Formula; Symmetry; System; expt.; Functional; Remark; Result
CuAuTe; Cmcm; -; -; PBEsol; without LO-TO splitting; top optical phonon 254 cm⁻¹
ordered Cd₀.₂Hg₀.₈S; P3m1; -; -; PBEsol; doubtful; energy of formation -0.3 eV per atom
In₂NAs; P3m1; -; -; PBEsol; -; "lattice constant a 3.857 Å; lattice constant c 6.577 Å; density 6.243 g/cm³; mean distance to the nearest neighbour 2.286 Å"
ZrO₂; P4₂/nmc; -; ZrO2 (P21/c): bulk modulus 159 GPa (powder, 298 K, synchrotron X-ray diffraction under hydrostatic pressure); r²SCAN; -; bulk modulus 194 GPa
HgSnGeO; R3m; -; -; r²SCAN; -; computed band gap 0.0 eV
L12 Pd3Sn; Pm-3m; -; -; r²SCAN; -; lowest optical phonon at the zone centre (negative if imaginary) 106.7 cm⁻¹
Pb2ZrTiO6; I4mm; +1% uniaxial strain along [100]; -; PBE; -; "lattice constant c 8.534 Å; density 7.709 g/cm³; mean distance to the nearest neighbour 2.057 Å; shortest distance from Ti to its first shell of neighbours 1.805 Å; longest distance from Ti to its first shell of neighbours 1.993 Å; mean transverse strain -0.643 %"
γ-Li₃VO₄; -; +1.5% [001] uniaxial strain; -; PBEsol; -; "energy relative to the unstrained cell 0.322 meV/atom; uniaxial stress, positive in tension 0.909 GPa"
D019 MgCd3; P63/mmc; -; -; r2SCAN+SOC; -; density of states at the Fermi level 0.254 states/eV per atom
PbZnSnSe₄; I-4; -2% [001] uniaxial strain; -; LDA; -; computed band gap 0.5 eV
CoNiO₄; -; two-dimensional crystal; -; PBEsol; -; computed band gap 0.0 eV
Sn2ZnSeTe2; P3m1; -; -; HSE06; -; computed smallest direct gap 1.099 eV
ordered Cd₀.₅Hg₀.₅S; P-4m2; -2% [110] uniaxial strain; -; Stillinger-Weber (force field); -; lowest optical phonon at the zone centre (negative if imaginary) 102.4 cm⁻¹
ordered W₀.₅Mo₀.₅; Cmmm; +1.5% biaxial strain parallel to (010); -; PBE; -; "density of states within about 0.2 eV of the Fermi level 0.550 states/eV per atom; mean Fermi velocity 7.563 10⁵ m/s; mean in-plane stress, positive in tension 6.538 GPa"
CoNi₄Cu₅; P-6m2; -2.25% equibiaxial strain in (0001), other strain components zero; -; rev-vdW-DF2; doubtful; "density of states within about 0.2 eV of the Fermi level 1.089 states/eV per atom; energy relative to the unstrained cell 17.45 meV/atom; mean in-plane stress, positive in tension -11.89 GPa"
Ag₂HgSiTe₄; I-42m; -; -; SevenNet-0 (machine-learned potential); -; energy of formation -0.1 eV per atom
AgNiCu₂; Cm; -; -; PBEsol; -; "density of states within about 0.2 eV of the Fermi level 0.523 states/eV per atom; mean Fermi velocity 5.030 10⁵ m/s"
TiCu; R-3m; -; -; PBEsol; -; "density of states within about 0.2 eV of the Fermi level 1.232 states/eV per atom; mean Fermi velocity 3.235 10⁵ m/s"
Cu₂RhPt; P3m1; -; -; MACE-MPA-0 (machine-learned potential); -; "shear modulus (Hill average) 64.63 GPa; Young's modulus (Hill average) 173.0 GPa; elastic constant C11 303.6 GPa; elastic constant C12 154.9 GPa; elastic constant C13 106.7 GPa; elastic constant C33 273.8 GPa"
ZrSSe; -; sheet, -0.8% biaxial strain in its plane; -; HSE06@PBE; -; computed smallest direct gap 2.284 eV
LuYSc₂O₆; P4/mmm; -; -; WC; -; computed smallest direct gap 2.478 eV
Lu₂GdNi₆Al₉; P6/mmm; -; -; PBE+U; -; volume 16 Å³ per atom
PdPt₂Ni₉; Cmmm; -; -; EAM (force field); without LO-TO splitting; top optical phonon 289 cm⁻¹
InN; F-43m; -; InN (F-43m): highest zone-centre phonon 457 cm⁻¹ (film, Raman scattering); r²SCAN; without LO-TO splitting; top optical phonon 457 cm⁻¹
Si7C6Ge; Imm2; +0.8% uniaxial strain along [001]; -; PBE; -; "density of states within about 0.4 eV of the Fermi level 0.074 states/eV per atom; energy relative to the unstrained cell 0.484 meV/atom; uniaxial stress, positive in tension 1.876 GPa"
ordered Hf₀.₅Zr₀.₅O₂; Pc; +3% equibiaxial strain in (001), other strain components zero; -; HSE06@PBE; -; computed smallest direct gap 5.715 eV
Mg₂ZnO₃; P-3m1; +2% biaxial strain parallel to (0001); -; GW (G₀W₀@PBE); -; computed band gap 5.3 eV
LiLaSnP₂; Pmmm; -; -; PBE; -; energy of formation -0.8 eV per atom
CuZn2O3; Cm; -; -; vdW-DF-C09; doubtful; density of states within about 0.4 eV of the Fermi level 0.506 states/eV per atom
MgSn2TeO6; Fm-3m; on the lattice of MgPb2TeO6; -; r²SCAN; -; mean electron mass 0.31 electron masses
GeSiN₂O; Cc; -1% [010] uniaxial strain; -; GLLB-SC; -; computed band gap 6.2 eV
WSSe; P-3m1; -; -; LDA; -; "elastic constant C33 70.75 GPa; elastic constant C44 26.93 GPa; Poisson's ratio (Hill average) 0.196"